DFT results

CsTa14Nb4W4As4 in P4/mmm
functional: r2SCAN meta-GGA
volume: 20 Å³ per atom

Mo2Ga2C in P6_3/mmc
functional: r2SCAN meta-GGA
bulk modulus: 166 GPa
lab value: bulk modulus 139 GPa (synchrotron X-ray diffraction in a diamond anvil cell)

La2MgO4(1 1 1) slab in Pbam
functional: r2SCAN meta-GGA
surface energy: 0.8 J/m²

Ti2Bi in I4/mmm
functional: r²SCAN+rVV10
shear modulus: 26 GPa
Young's modulus: 70 GPa

ThSi(1 1 0) slab in I4_1/amd
functional: r²SCAN+rVV10
surface energy: 1.4 J/m²

TbRu2P2(0 0 1) slab in I4/mmm
functional: r2SCAN meta-GGA
work function: 2.5 eV

Na2(NO2)(NO3) in C2, treated as non-magnetic
functional: r2SCAN meta-GGA
volume: 12 Å³ per atom

Cu2InAlSe3S in P1
functional: r²SCAN+rVV10
energy of formation: -0.7 eV per atom

Ag2S in P2_12_12_1, H interstitial defect
functional: r²SCAN, against HSE06's band edges
formation energy of interstitial H⁺ at the valence-band top: 0.41 eV

ordered Sc1.5Al0.5N in P6_3/mmc
functional: r2SCAN meta-GGA
volume: 15 Å³ per atom

RaSnO3 in Pm-3m
functional: HSE06 hybrid DFT
calculated band gap: 2.0 eV

HfZnSi in Pnma, (210) surface
functional: r2SCAN meta-GGA
work function: 4.3 eV

GdIn7TeSe19 in P1
functional: HSE06 hybrid DFT
calculated band gap: 1.9 eV

Ac3SnS2 in Pmma
functional: r2SCAN meta-GGA
calculated band gap: 0.0 eV

La3AsS3 in P2_13
functional: r2SCAN meta-GGA
volume: 25 Å³ per atom

ScAlO3 perovskite
functional: HSE06 hybrid DFT
calculated band gap: 6.6 eV